Simulation summary

According to DFT (PBE), FeAl2F9 [P-3m1] (biaxially strained by +1% in the (0001) plane) has a lattice parameter a of 5.342 angstrom, a c lattice constant of 6.438 angstrom, a density of 2.930 g cm⁻³, a nearest-neighbor distance averaged over all atoms of 1.847 angstrom, a min. Fe–1NN distance of 1.958 angstrom and a largest Fe–ligand distance in the first coordination shell of 1.958 angstrom.
According to HSE06@PBE, NaLiTa2O6 [R3] (-2% biaxial strain in the (10-10) plane) has a calculated band gap Eg of 5.18 eV.
At the WC level, Ba2ZrTiO6 [Amm2] (+3% biaxial strain in the (001) plane) shows a calculated minimum direct band gap of 2.905 eV.
According to DFT (PBEsol), In2GaAlO6 [R3] (biaxially strained by +2% in the (0001) plane) has a lattice parameter a of 5.273 angstrom, a c lattice constant of 13.80 angstrom, a density of 6.331 g cm⁻³, a nearest-neighbor distance averaged over all atoms of 1.984 angstrom, a min. Ga–1NN distance of 1.977 angstrom and a largest Ga–ligand distance in the first coordination shell of 2.095 angstrom.
According to GFN1-xTB (tight binding), Nb (at 9 GPa) has an average volume per atom of 17.8 Å^3/atom. In the lab, Nb (Im-3m) at ambient pressure shows a volume of 18.56 Å³/atom (diffraction).
At the DFT (PBEsol) level, CoGe [Pnma] shows a formation enthalpy of -0.28 eV atom⁻¹.
At the DFT (PBEsol) level, Ti2TaW3 [P3m1] (biaxially strained by +1.6% in the (0001) plane) shows a density of states within about 0.2 eV of the Fermi energy of 1.087 states/eV per atom, a strain energy per atom of 8.374 meV atom⁻¹ and a half-trace of the in-plane stress tensor (compression negative) of 5.475 GPa.
According to MACE-MPA-0 (machine-learned potential), In3O4I [P4/mmm] has a minimum optical phonon frequency ω_min at the Γ point (imaginary modes negative) of -84.89 cm-1.
At the r2SCAN meta-GGA level, H2CoO2 [P-3m1] (-1.5% biaxial strain in the (0001) plane) (remark: doubtful: the average over energy may be far from the value at the Fermi level itself, and can even change the other way) shows a density of states within about 0.2 eV of the Fermi energy of 0.968 states/eV per atom.
According to DFT (PBEsol), Y2ScInN4 [P2/m] has a formation enthalpy of -1.40 eV atom⁻¹.
At the DFT (PBE) level, Hf3SnO8 [Amm2] (remark: doubtful: it includes the strain energy of another functional's geometry) shows a formation enthalpy of -3.00 eV atom⁻¹.
At the PBE+D3(BJ) level, InTe [P63/mmc] shows a density of 5.681 g cm⁻³, a nearest-neighbor distance averaged over all atoms of 2.825 angstrom, a lattice parameter a of 4.314 angstrom, a c lattice constant of 17.59 angstrom and a shortest In–X distance (X any atom) of 2.789 angstrom. Experiment gives InTe (I4/mcm) a density of 6.29 g/cm³ (298 K).
At the GFN1-xTB (tight binding) level, Ag shows a speed of sound (longitudinal, polycrystalline) of 3.884 km/s, a transverse wave speed cT in a polycrystalline solid of 1.554 km/s and a θD from elastic constants of 196.7 K. Experimentally, it has a longitudinal speed of sound of 3.65 km/s (polycrystal, 295 K), a transverse speed of sound of 1640 m/s, or 1.64 km/s and a Debye temperature of 215 K (fcc, 298 K).
At the DFT (PBEsol) level, Ga3AlSb4 [Cc] shows a ΔE relative to the Cm ordered structure (42% unlike pairs) of -0.003 meV atom⁻¹.
According to DFT (PBE), Al2O3 [R3m] (+1.5% uniaxial strain along [11-20], other dimensions held) has a uniaxial normal stress (compression negative) of 5.303 GPa.
According to HSE06 hybrid DFT, a two-dimensional crystal of CdI2 has a VBM depth below vacuum of 6.95 eV.
At the GW (G0W0 from PBE) level, HgMgS2 [P3m1] shows a calculated minimum direct band gap of 1.540 eV.
According to r2SCAN meta-GGA, Mn3Al [I4/mmm] (biaxially strained by -1% in the (001) plane) has a density of states within about 0.2 eV of the Fermi energy of 0.566 states/eV per atom, a Fermi velocity averaged over the Fermi surface of 3.007 10⁵ m/s, a spin polarization near EF of -71.07 %, a maximum local spin moment of 3.628 Bohr magnetons, a strain energy per atom of 1.504 meV atom⁻¹ and a half-trace of the in-plane stress tensor (compression negative) of -1.720 GPa.
According to B3LYP, Al4PAs3 [Amm2] has a calculated band gap Eg of 2.61 eV.
According to DFT (PBEsol), 2H-SiC has a calculated minimum direct band gap of 3.849 eV. As measured, SiC (3C, F-43m) has a smallest direct gap of 6.0 eV (298 K).
According to DFT-LDA, Ag2Li3F5 [I4/mmm] (at 6 GPa) (remark: doubtful) has a density of states within about 0.2 eV of the Fermi energy of 0.223 states/eV per atom.
At the DFT (PBEsol) level, AlGaBi2 [P-4m2] shows a density of 7.918 g cm⁻³, a nearest-neighbor distance averaged over all atoms of 2.884 angstrom, a lattice parameter a of 4.376 angstrom, a c lattice constant of 5.637 angstrom and an avg. NN distance at the Al site (12 neighbors) of 3.442 angstrom.
According to MACE-MPA-0 (machine-learned potential), CdBeSSe [P3m1] has an isotropic shear modulus μ (Hill approximation) of 22.85 GPa, an isotropic Young's modulus in the Voigt–Reuss–Hill (VRH) scheme of 60.57 GPa, an elastic stiffness coefficient c11 of 72.28 GPa, an elastic stiffness coefficient c12 of 38.65 GPa, an elastic stiffness coefficient c13 of 45.17 GPa and an elastic stiffness coefficient c33 of 147.2 GPa.
According to r2SCAN meta-GGA, InAs (+2% uniaxial strain parallel to [111]) has a strain energy per atom of 3.254 meV atom⁻¹ and a uniaxial normal stress (compression negative) of 1.813 GPa.
According to PBE+D3(BJ), NbWMo2S8 [Pmm2] (-1% biaxial strain in the (010) plane) has an average volume per atom of 17.3 Å^3/atom.
According to r2SCAN meta-GGA, a sheet of ZrSe2 (+6% uniaxial strain in its plane, at right angles to a shortest lattice vector) has a VBM depth below vacuum of 5.86 eV.
According to WC, Sc3TaO7 [Cmmm] has a calculated band gap Eg of 2.64 eV.
At the rSCAN level, Pb3HfTi2Se9 [Cmmm] shows a density of states within about 0.4 eV of the Fermi energy of 0.257 states/eV per atom.
According to DFT (PBE), antifluorite Mg2Sn has an average volume per atom of 26.3 Å^3/atom. When Mg2Sn (Fm-3m) is measured, the volume is 25.73 Å³/atom (diffraction).
At the PET-MAD-S 1.6 (machine-learned potential) level, In4S3Se3 [R32] shows a bulk modulus B0 of 72 GPa.
According to MACE-MPA-0 (machine-learned potential), MnAlF5 [Immm] has an average volume per atom of 12.8 Å^3/atom. Experimentally, MnAlF5 (Cmcm) has a volume of 12.03 Å³/atom (diffraction).
According to DFT (PBE), cubic BaZrO3 [Pm-3m] (remark: without LO-TO splitting) has a top zone-centre optical mode of 472 cm-1. Measurements on it find a highest zone-centre phonon of 516 cm⁻¹ (cubic perovskite, single crystal, infrared reflectivity with Kramers-Kronig analysis).